[r²SCAN+D3] Ba1 F4 Mg1 (Cmc2₁): theoretical band gap = 8.10 eV; vs experimental value: optical gap 9.5 eV (absorption onset from transmission and excitation spectra)
[DFT (r2SCAN)] cubic perovskite CaZrO₃: theoretical band gap = 3.89 eV